DFT results

Calculations on La$_2$Mn$_2$O$_5$ in Pbam with PBEsol+DMFT yield a calculated bandgap of 0.2 eV.
Calculations on SnSb$_4$Se$_7$ in P-3m1 with BEEF-vdW yield a mean atomic volume of 30 Å³ per atom.
Calculations on Ti$_5$Fe$_3$ in Cmmm with LDA yield a bulk modulus B$_0$ of 188 GPa.
With LDA, we obtain for L12 PtNi$_3$ a total magnetic moment per atom of 0.5 μB per atom. Experimentally, it has a saturation moment per atom of 0.415 μB (Cu3Au type, 0 K, ordered state).
Calculations on cubic ZrO$_2$ in Fm-3m with MACE-MPA-0 (machine-learned potential) yield a mean atomic volume of 11 Å³ per atom. When ZrO2 (Fm-3m) is measured, the volume is 10.99 Å³/atom (diffraction).
With MACE-MPA-0 (machine-learned potential), we obtain for TiWCo$_4$Ag$_2$ in P-4m2 a second-order elastic constant C$_{44}$ of 77.53 GPa and a Poisson's ratio ν$_H$ in the Hill approximation of 0.340.
Calculations on C$_{10}$H$_8$N$_2$S in P-1 with r2SCAN+D3(BJ)-ATM yield a m$_e$* of 2.66 m_e.
Calculations on Ag3AuCd2O8 in P-1 (-2.4% biaxial strain in the (010) plane) with r²SCAN (remark: doubtful) yield a directional harmonic mean hole mass ⟨1/m$_h$*⟩⁻¹ of 2.951 m_e.
Calculations on CsRb3Cd4O2S4 in P1 with r²SCAN yield a calculated direct band gap of 2.084 eV.
With r2SCAN+D3(BJ), we obtain for C$_{20}$H$_{24}$N$_4$O$_{10}$ in P-1 (at 1.5 gigapascals) (remark: doubtful: the cell isn't fully relaxed) a calculated bandgap of 1.9 eV.
Calculations on Sc2GeO4 in R-3m (at 1.5 GPa) with HSE yield a calculated bandgap of 3.1 eV.
With WC, we obtain for CrFe5Al2 in I4/mmm (+2.4% uniaxial strain along [001]) a DOS near E$_F$ (about ±0.2 eV) of 0.920 states/eV per atom, a spin polarization around the Fermi energy of 35.67 % and a maximum spin magnetic moment on a single atom of 2.172 μB.
With HSE, we obtain for In$_3$Al$_2$P$_3$As$_2$ in R3m (-1.2% (0001) biaxial strain) a calculated direct band gap of 1.531 eV.
Calculations on CsAgAu$_2$Se$_2$ in C2/m with MS1 (remark: doubtful: it includes the strain energy of another functional's geometry) yield a heat of formation of -0.5 eV/atom.
With MACE-MPA-0 (machine-learned potential), we obtain for ScTaCo4Ga2 in P-6m2 a shear modulus (VRH average) of 60.09 GPa, a polycrystalline Young's modulus (Hill) of 159.3 GPa, a second-order elastic constant C$_{11}$ of 250.4 GPa, a second-order elastic constant C$_{12}$ of 118.7 GPa, a second-order elastic constant C$_{13}$ of 112.6 GPa and a second-order elastic constant C$_{33}$ of 195.8 GPa.
With WC, we obtain for ZrAuSn in P-6m2 a DOS near E$_F$ (about ±0.2 eV) of 0.555 states/eV per atom.